First-principles data

We ran r2SCAN+rVV10 on Bi2 Ca1 O4 (space group C2/m) and found that its shear modulus G is 32 GPa and its elastic modulus is 81 GPa.

When Rb3 S32 Ta3 W13 (space group P-6) is calculated with r2SCAN+rVV10, the shear modulus G is 23 GPa and the elastic modulus is 59 GPa.

When Ag1 In1 Se4 Si1 (space group I-4) is calculated with r2SCAN, the shear modulus G is 14 GPa and the elastic modulus is 36 GPa.

When V$_6$O$_{13}$ (hexavanadium tridecaoxide) (space group C2/m) is calculated with r2SCAN, the shear modulus G is 74 GPa and the elastic modulus is 197 GPa.

When O3 Rh1 Sc1 (space group R32) is calculated with r2SCAN, the shear modulus G is 85 GPa and the elastic modulus is 225 GPa.

We ran r2SCAN on Al4 Cu1 Ge2 Na2 Pt1 (space group P4mm) and found that its shear modulus G is 36 GPa and its elastic modulus is 93 GPa.

When Fe1 Ir1 Mg1 (space group P4/nmm) is calculated with r2SCAN, the shear modulus G is 65 GPa and the elastic modulus is 159 GPa.

We ran r2SCAN on Re3N (space group P63/mmc) and found that its shear modulus G is 222 GPa and its elastic modulus is 565 GPa.

When Mg5InAl9Te20 (space group I-4) is calculated with r2SCAN+rVV10, the shear modulus G is 17 GPa and the elastic modulus is 42 GPa.

When Mn2Co3IrSi2 (space group Pn-3m) is calculated with r2SCAN, the shear modulus G is 101 GPa and the elastic modulus is 266 GPa.

When TaCo (space group R-3m) is calculated with r2SCAN, the shear modulus G is 101 GPa and the elastic modulus is 259 GPa.

When Ba1 Hf4 Se12 Y2 (space group C2/m) is calculated with r2SCAN+rVV10, the shear modulus G is 21 GPa and the elastic modulus is 53 GPa.

We ran r2SCAN on Al1 Be1 Nd3 S7 (space group P6$_3$) and found that its shear modulus G is 31 GPa and its elastic modulus is 80 GPa.

When LiMoO2 (space group Cmc21) is calculated with r2SCAN+U, the shear modulus G is 34 GPa and the elastic modulus is 93 GPa.

We ran r2SCAN on Ti$_2$AlC MAX phase and found that its shear modulus G is 123 GPa and its elastic modulus is 289 GPa. When it is measured, the shear modulus is 119 GPa (polycrystal, resonant ultrasound spectroscopy) and the Young's modulus is 277 GPa (polycrystal, ultrasonic speeds of sound).

We ran r2SCAN on Bi2 Hf1 Mg1 (space group P-3m1) and found that its shear modulus G is 32 GPa and its elastic modulus is 80 GPa.

When Hf1 Li2 Mg3 O12 W2 (space group R3) is calculated with r2SCAN+U, the shear modulus G is 85 GPa and the elastic modulus is 212 GPa.

When kappa-phase Hf$_9$Os$_4$B is calculated with r2SCAN, the shear modulus G is 72 GPa and the elastic modulus is 191 GPa.

When Ni8 O7 (space group P-3m1) is calculated with r2SCAN, the shear modulus G is 96 GPa and the elastic modulus is 248 GPa.

We ran r2SCAN+rVV10 on B2 C2 Mg1 (space group Cmce) and found that its shear modulus G is 113 GPa and its elastic modulus is 276 GPa.

When Cu2 Th1 Zn2 (space group I4/mmm) is calculated with r2SCAN, the shear modulus G is 19 GPa and the elastic modulus is 53 GPa.

When C7 Nb10 Zn2 (space group Pm) is calculated with r2SCAN, the shear modulus G is 126 GPa and the elastic modulus is 314 GPa.

We ran r2SCAN on Ca1 In2 Pt1 (space group Cmcm) and found that its shear modulus G is 33 GPa and its elastic modulus is 87 GPa.

When Co4 Ge1 P3 (space group P2$_1$/m) is calculated with r2SCAN, the shear modulus G is 114 GPa and the elastic modulus is 287 GPa.